First-principles data

| formula | symmetry | case | functional | remark | computed energy gap [eV] | experiment |
|---|---|---|---|---|---|---|
| cubic Ti3V5Cr16 | P-43m, cubic | - | PBEsol | - | 0.00 | - |
| orthorhombic Cu5Zn6 | Immm, orthorhombic | - | HSE06 | - | 0.00 | - |
| (010) monoclinic Ca6S5 surface | C2/m, monoclinic | 6.0-Å-thick slab | HSE06 | - | 1.33 | - |
| Ag2HgSiS4 | Pmn21 | - | HSE06 | - | 1.73 | - |
| (100) orthorhombic Hg2Zn3Se5 surface | Imm2, orthorhombic | 4.1-Å-thick slab | HSE06 | - | 2.64 | - |
| Ba3AsPO2Se6 | P3m1 | - | PBEsol | - | 0.31 | - |
| monoclinic Ag3Br5 | C2/m, monoclinic | - | GFN1-xTB (tight binding) | - | 0.00 | - |
| (001) tetragonal CrPd4 surface | I4/m, tetragonal | 3.9-Å-thick slab | HSEsol | not the ground state | 0.00 | - |
| Ga4TeSeS2 | Pm | sheet, 1 layer | evGW0@PBEsol | - | 3.08 | - |
| Ga5Sb3Se3 | Pmm2 | - | r²SCAN+rVV10 | - | 0.38 | - |
| orthorhombic Rh3PtAl4 | Pmmm, orthorhombic | - | MS-PBEl | - | 0.00 | - |
| monoclinic Nb5Fe | C2/m, monoclinic | - | HSE06 | - | 0.00 | - |
| (110) tetragonal Co2PdAl3 surface | P4/mmm, tetragonal | 5.9-Å-thick slab | PBEsol+DMFT | - | 0.00 | - |
| Ge2Si3C5 | Imm2 | - | LDA | - | 0.00 | - |
| (001) tetragonal Ni8Sb surface | I4/mmm, tetragonal | 5.4-Å-thick slab | HSE06 | - | 0.00 | - |
| (100) tetragonal NpAsS surface | P4/nmm, tetragonal | 7.6-Å-thick slab | LDA | - | 0.00 | - |
| NiCu2Al2 | - | (010)-oriented slab, ~7 Å thick ({001} of the parent tetragonal lattice), outermost Al replaced by Ga | HSE06 | - | 0.00 | - |
| rhombohedral Na2Li2CaBi2 | R-3m, rhombohedral | - | HSE12 | - | 1.12 | - |
| orthorhombic AgGaSTe | I2_12_12_1, orthorhombic | - | DSH | - | 1.72 | - |
| MgRh3In2 | P-3m1 | (10-10) surface, 15.5 Å film | HSE03 | - | 0.00 | - |
| HfZrCuSi4 | Cmcm | (001) surface, 9.1 Å film | HSE06 | - | 0.00 | - |
| (10-10) rhombohedral Sc4RhPd2Ag surface | R-3m, rhombohedral | 6.7-Å-thick slab | r²SCAN | - | 0.00 | - |
| orthorhombic CuGeO3 | Pmma, orthorhombic | 2D sheet, number of layers: 1 | HSE06+D3(BJ) | not the ground state | 3.37 | bulk CuGeO3 (Pmma): optical gap = 3.5 eV (roughly, at an unstated temperature, from the absorption edge) |
| tetragonal Ga2SnTe | I-42d, tetragonal | - | HISS+SOC | - | 0.69 | - |